Computed values

| Compound | Symmetry | System | Functional | Remark | Calculated band gap [eV] | observed |
|---|---|---|---|---|---|---|
| HfWN2(11-20) surface | P-6m2 | 5.5 Å thin film | DFT (LDA) | - | 0.00 | - |
| MgZn2Se3 | Imm2 | (010) surface, 18.3 Å film | DFT (PBEsol) | - | 1.84 | - |
| chalcopyrite magnesium silicon nitride(1 1 0) surface | - | 6.5 Å thin film | HSE06@PBE | - | 3.58 | bulk MgSiN2 (Pna21): band gap 5.6 eV (X-ray emission and absorption) |
| TiAlC2(10-10) surface | R-3m | 3.6 Å thin film | DFT (PBE) | - | 0.00 | - |
| wolframite-type zinc tungstate | - | - | HSE06@PBE | - | 4.74 | - |
| Si3Ge3N8 | C2 | - | HSE06@PBE | - | 4.22 | - |
| Zr2Fe | I4/mcm | (101) surface, 10.4 Å film | r2SCAN+rVV10 | - | 0.00 | bulk Zr2Fe (C16, I4/mcm): band gap 0 eV (a metal, no gap) |
| SrH2 | Fm-3m | (110) surface, 8.3 Å film | PBE+SOC | - | 1.71 | - |
| HfSn2S6 | - | freestanding sheet | HSE06@PBE | - | 2.00 | - |
| hexagonal cadmium telluride(10-10) surface | - | 4.0 Å thin film | AM05 | - | 1.91 | CdTe (P63mc): band gap 1.47 eV (film, UV-Vis absorption) |
| manganochromite (Cr2MnO4) | - | - | TPSS | not the ground state | 0.85 | band gap 2.5 eV (single crystal, 10 K, optical conductivity onset from reflectivity) |
| GdH3O3(0001) surface | P6_3/m | 3.6 Å thin film | DFT (PBE) | - | 3.89 | - |
| NaMnP(1 0 0) surface | P4/nmm | 9.3 Å thin film | DFT (PBEsol) | - | 0.00 | - |
| wurtzite aluminum nitride(10-10) surface | - | 13.5 Å thin film | rSCAN | - | 3.13 | bulk AlN (2H, P63mc): band gap 6.2 eV (300 K) |
| GeSb2Se4 | R3m | - | hybrid DFT (HSE06) | doubtful: the step to a band edge, which was taken from another method's bands, may not hold here | 0.33 | - |
| Cd3HgZnTe5(0 1 0) surface | Cm | 6.8 Å thin film | HSE06@PBE | - | 2.09 | - |
| TiAl (titanium aluminide) | - | (110) surface slab, around 8 Å thick, {100} surface in the parent cubic setting, substitutional Hg on the outermost Al sites | DFT (PBEsol) | - | 0.00 | - |
| Sc2S3 | C2/m | (010) surface, 5.5 Å film | vdW-DF-cx | - | 1.44 | Sc2S3 (Fddd): optical gap 2.53 eV (at an unstated temperature, by diffuse reflectance, on a powder) |
| Sb2Se2Te | R3m | freestanding sheet, layer count 3 | PBE0@PBE | doubtful: the step to a band edge, which was taken from another method's bands, may not hold here | 0.62 | - |
| AlPO4 (aluminium phosphate) | I-4 | - | HSE06@PBE | - | 7.56 | AlPO4 (phase not stated): optical gap 8.1 eV |
| Sc4InN5(1 0 0) surface | C2/m | 18.4 Å thin film | DFT (LDA) | - | 0.00 | - |
| Ge2SiC(11-20) surface | P3m1 | 7.1 Å thin film | r2SCAN+rVV10 | - | 0.27 | - |
| AlBN2 | P3m1 | (11-20) surface, 8.6 Å film | HSE06@PBE | - | 3.89 | - |
| 2H-WSSe | P6_3mc | freestanding sheet, layer count 2 | DFT (LDA) | - | 0.99 | WSSe (P3m1): optical gap 1.84 eV (film, 1 layer, photoluminescence band centre) |